Calculated properties

cobalt hafnium silicide Co₂HfSi₂ [I4/mmm], -1.5% (001) biaxial strain; DFT-PBE; (001) out-of-plane strain 1.127 %
calcium bismuth oxide CaBi₂O₄ [Cmcm]; CHGNet 0.3.0 (machine-learned potential); energy per atom referenced to the R3m structure 25.43 meV/atom
BAs [P63/mmc]; r2SCAN+rVV10; V/N 18.5 Å³/atom [experimental value: BAs (F-43m): volume = 13.63 Å³/atom (diffraction)]
gadolinium ruthenium manganese oxide Gd₂RuMnO₆ [Fm3̄m]; DFT (LDA); E_f -2.47 eV per atom
SnCdSeTe, 2D form; DFT-PBE (remark: doubtful); E_vac − E_VBM 4.52 eV
Al3PAs2 [P3m1], +1.2% biaxial strain in the (0001) plane; GW (G0W0@PBE); calculated Eg (direct) 2.631 eV
tin nitride Sn₃N₄ [I4̄3d]; DFT-r2SCAN; density 6.559 g/cm3; average distance from each atom to its closest neighbor 2.054 Å; a 7.473 Å; average nearest-neighbor distance at the 4-coordinate Sn site 2.054 Å [experimental value: Sn3N4 (γ, spinel, Fd-3m): density = 7.42 g/cm³]
In₂PAs [P4̄m2], -3% (001) biaxial strain; GFN1-xTB (tight binding) (remark: without LO-TO splitting); highest Γ-point phonon frequency 340 1/cm